Calculated properties

Compound; Space group; Functional; Result; observed
sillenite-type Bi12SiO20; -; HSE06; "electronic contribution to the dielectric constant 5.23; wavenumber of the lowest optical phonon at the Γ point 34 cm-1; top of the phonon spectrum at Γ with the LO–TO correction applied 853 cm-1"; electronic permittivity 5.7 (long-wavelength limit of the refractive index squared)
Ga2V4O11; No. 2; HSE06, on the structure from r2SCAN+U; electronic contribution to the dielectric constant 5.47; -
MgTiN2; No. 166; HSEsol; "electronic contribution to the dielectric constant 8.58; wavenumber of the lowest optical phonon at the Γ point 65 cm-1; top of the phonon spectrum at Γ with the LO–TO correction applied 754 cm-1; mean polar phonon frequency 66 cm-1"; -
Nd3GaO6; No. 36; r2SCANh; "electronic contribution to the dielectric constant 3.83; wavenumber of the lowest optical phonon at the Γ point 71 cm-1; top of the phonon spectrum at Γ with the LO–TO correction applied 670 cm-1"; -
VCoGe; F-43m; r2SCAN; "electronic contribution to the dielectric constant 24.94; wavenumber of the lowest optical phonon at the Γ point 257 cm-1; top of the phonon spectrum at Γ with the LO–TO correction applied 378 cm-1; mean polar phonon frequency 296 cm-1"; -
Ruddlesden–Popper Sr4Ti3O10; -; r2SCANh; "electronic contribution to the dielectric constant 4.77; wavenumber of the lowest optical phonon at the Γ point 58 cm-1; top of the phonon spectrum at Γ with the LO–TO correction applied 764 cm-1"; electronic permittivity 4.7 (powder, infrared reflectivity fit)
AgFeV2O7; No. 2; HSE06, on the structure from r2SCAN+U; electronic contribution to the dielectric constant 4.68; -
BiGa2S4; No. 126; r2SCAN; "electronic contribution to the dielectric constant 6.34; wavenumber of the lowest optical phonon at the Γ point 35 cm-1; top of the phonon spectrum at Γ with the LO–TO correction applied 400 cm-1; mean polar phonon frequency 105 cm-1"; -